Calculated properties

We ran LDA on Ti2GeC MAX phase (P63/mmc) and found that its density of states within about 0.2 eV of the Fermi energy is 0.406 states/eV per atom.
When Li2RuIn (F-43m, no. 216) is calculated with LDA, the enthalpy of formation is -0.02 eV atom⁻¹.
When Y4Ga2Al (R-3m, no. 166) is calculated with BEEF-vdW, the enthalpy of formation is -0.40 eV atom⁻¹.
When VRhZn (P4/nmm) (-2% biaxial strain in the (001) plane) is calculated with r2SCAN, the unit-cell parameter a is 2.914 Å, the unit cell dimension c is 9.342 Å, the mass density is 9.180 g/cc, the ⟨d_NN⟩ is 2.561 Å, the distance from zinc to the closest atom in its first coordination shell is 2.611 Å and the longest Zn bond length in the first coordination shell is 3.228 Å.
We ran PBEsol on Ta2TiSi3C6 (P3m1, no. 156) and found that its density of states within about 0.4 eV of the Fermi energy is 0.310 states/eV per atom.
When ZrSi5C6 (R3, no. 146) is calculated with MS1, the electron effective mass m* is 0.49 m₀.
We ran PBEsol on LuInSe2 (R3m, no. 160) (+0.5% biaxial strain in the (0001) plane) and found that its E_strained − E_unstrained is 0.314 meV atom⁻¹ and its direction-averaged in-plane stress σ_ip (positive for tension) is 0.381 GPa.
When Ca2MgS3 (Cc) (on the lattice of Ca2MgSe3) is calculated with r2SCAN, the ⟨d_NN⟩ is 2.659 Å and the avg. NN distance at the S site (4 neighbors) is 2.754 Å.
When beta-CdP2 (P43212, no. 96) is calculated with HSE06, the enthalpy of formation is -0.20 eV atom⁻¹.
When MnSc2S2Se2 (P1, no. 1) is calculated with r2SCAN, the enthalpy of formation is -1.57 eV atom⁻¹.
We ran SCAN+rVV10 on Sn3C2Si3 (P3m1, no. 156) and found that its mean atomic volume is 18.2 Å^3/atom.
We ran SevenNet-0 (machine-learned potential) on ZrVGe (I4/mmm) and found that its mean atomic volume is 17.1 Å^3/atom.
When CaMg3Se4 (Cm, no. 8) (at 1 GPa) is calculated with r2SCAN, the minimum optical phonon frequency ω_min at the Γ point (imaginary modes negative) is 69.97 cm-1, the orientationally averaged electronic relative permittivity ε_r,∞ is 4.589 and the n_avg (long-wavelength limit, mean over directions) is 2.142.
We ran MS0 on SnGe (P-6m2, no. 187) (+0.75% uniaxial strain along [0001]) and found that its density of states within about 0.2 eV of the Fermi energy is 0.030 states/eV per atom.
We ran PBEsol on V2WIn (P4/mmm) and found that its calculated E_g is 0.00 eV.
We ran PET-MAD-S 1.6 (machine-learned potential) on MgCdZn3O5 (Imm2, no. 44) and found that its Hill shear modulus is 34.75 GPa, its isotropic Young's modulus in the Voigt–Reuss–Hill (VRH) scheme is 95.91 GPa, its polycrystalline Poisson's ratio ν (Hill average) is 0.380, its longitudinal acoustic velocity (polycrystalline average) is 5.741 km s⁻¹, its polycrystalline shear wave velocity is 2.526 km s⁻¹ and its Debye characteristic temperature from elastic data is 365.0 K.
We ran HSE06 on Zr2Ge (P4/nmm) and found that its density of states within about 0.2 eV of the Fermi energy is 0.527 states/eV per atom.
When YSn2N3 (P-3m1) is calculated with r2SCAN+SOC, the enthalpy of formation is -0.20 eV atom⁻¹.
We ran LAK on Ti2TaSn (Fm-3m, no. 225) and found that its enthalpy of formation is -0.12 eV atom⁻¹.
When TaSb2 (I4/mmm, no. 139) (on the lattice of HfSb2) is calculated with r2SCAN, the phonon-limited in-plane resistivity ρ_ab at 300 K is 43.60 μΩ cm, the c-axis ρ_e-ph at 300 K is 39.74 μΩ cm, the λ_ep is 1.344 and the electron mean free path (EMFP) at 300 K is 2.830 nm.
When cubic YOF (F-43m) is calculated with B1WC, the mean atomic volume is 12.6 Å^3/atom. When YOF (R-3m) is measured, the volume is 13.10 Å³/atom (diffraction).
We ran r2SCAN on SrYScTe4 (P2/m, no. 10) (+1.6% biaxial strain in the (001) plane) and found that its mean atomic volume is 36.8 Å^3/atom.
We ran PBEsol on Rb2AuCl (Cmcm, no. 63) (+1.2% uniaxial strain along [010]) and found that its calculated min. direct gap is 0.201 eV.
We ran PBEsol on pyrochlore Lu2Zr2O7 (Fd-3m) and found that its minimum optical phonon frequency ω_min at the Γ point (imaginary modes negative) is 14.55 cm-1.